Simulation summary

r2SCAN run on KY(SeO3)2 [Pnma] finished: average volume per atom = 16.8 Å³/atom; vs lab value: volume = 16.55 Å³/atom (298 K, diffraction)
LDA run on Cu5SnSb3 [Imm2] finished: average volume per atom = 17.3 Å³/atom
r2SCAN run on Au₂CdY [No. 225] finished: average volume per atom = 20.8 Å³/atom
r2SCAN+rVV10 run on silver tetrachloroaluminate [No. 31] finished: average volume per atom = 24.8 Å³/atom
r2SCAN run on SrCa2MoO6 [R3], no spin finished: average volume per atom = 14.2 Å³/atom
r2SCAN run on BBeZr [No. 51] finished: average volume per atom = 11.8 Å³/atom
r2SCAN+rVV10 run on metaboric acid [No. 9] finished: average volume per atom = 6.7 Å³/atom; vs lab value: HBO2 (P21/c): volume = 8.88 Å³/atom (diffraction)
r2SCAN+rVV10 run on BaBr₆RbSc [No. 4] finished: average volume per atom = 33.0 Å³/atom
r2SCAN run on β-sodium disulfide finished: average volume per atom = 22.0 Å³/atom; vs lab value: Na2S2 (R-3m): volume = 26.23 Å³/atom (diffraction)
r2SCAN run on Zn(H2PO2)2 [Pmma] finished: average volume per atom = 11.6 Å³/atom
r2SCAN+rVV10 run on niobium triselenide [No. 11] finished: average volume per atom = 21.4 Å³/atom
HSE06 run on NO₃Sr₂Ta [No. 71] finished: average volume per atom = 14.6 Å³/atom
r2SCAN run on Al₂O₆ThYb [No. 31] finished: average volume per atom = 10.5 Å³/atom
r2SCAN run on BeLiPd₂ [No. 225] finished: average volume per atom = 11.7 Å³/atom
r2SCAN run on InSbTe₂ [No. 123] finished: average volume per atom = 30.9 Å³/atom
r2SCAN+rVV10 run on tellurium dioxide [No. 14] finished: average volume per atom = 16.1 Å³/atom; vs lab value: TeO2 (P41212): volume = 14.70 Å³/atom (diffraction)
r2SCAN run on Ho₃In [No. 221] finished: average volume per atom = 27.8 Å³/atom
r2SCAN run on NOV₆ [No. 148], nonmagnetic calculation finished: average volume per atom = 11.3 Å³/atom
r2SCAN run on BaIn₂Mo₂O₈ [No. 166] finished: average volume per atom = 20.0 Å³/atom
r2SCAN run on F₃NaPb [No. 161] finished: average volume per atom = 15.8 Å³/atom
r2SCAN run on tin selenide [No. 31] finished: average volume per atom = 29.1 Å³/atom; vs lab value: SnSe (Fm-3m): volume = 27.27 Å³/atom (diffraction)
r2SCAN+rVV10 run on PtRb₂Zn [No. 164] finished: average volume per atom = 34.2 Å³/atom
r2SCAN run on Al₂BaGe₂O₈ [No. 163] finished: average volume per atom = 12.9 Å³/atom; vs lab value: Al2BaGe2O8 (C2/c): volume = 15.11 Å³/atom (diffraction)
r2SCAN run on BiLu₂O₄Zr [No. 123] finished: average volume per atom = 15.7 Å³/atom
r2SCAN run on P₃Pd₂S [No. 2] finished: average volume per atom = 17.4 Å³/atom
r2SCAN run on Au₂Ba₃O₅Sc₂ [No. 139] finished: average volume per atom = 18.8 Å³/atom
HSE06 run on beryllium polonide [No. 186] finished: average volume per atom = 24.9 Å³/atom
r2SCAN run on B₂CsPd₆ [No. 162] finished: average volume per atom = 20.7 Å³/atom
PBEsol run on SrPdCd2 [Cmcm] finished: average volume per atom = 23.2 Å³/atom
r2SCAN+rVV10 run on Br₅InSn₂ [No. 14] finished: average volume per atom = 31.1 Å³/atom
PBEsol run on F₃H₃MgO [No. 146] finished: average volume per atom = 8.0 Å³/atom
r2SCAN run on Cl₄Hg₃Rb₂ [No. 139] finished: average volume per atom = 33.5 Å³/atom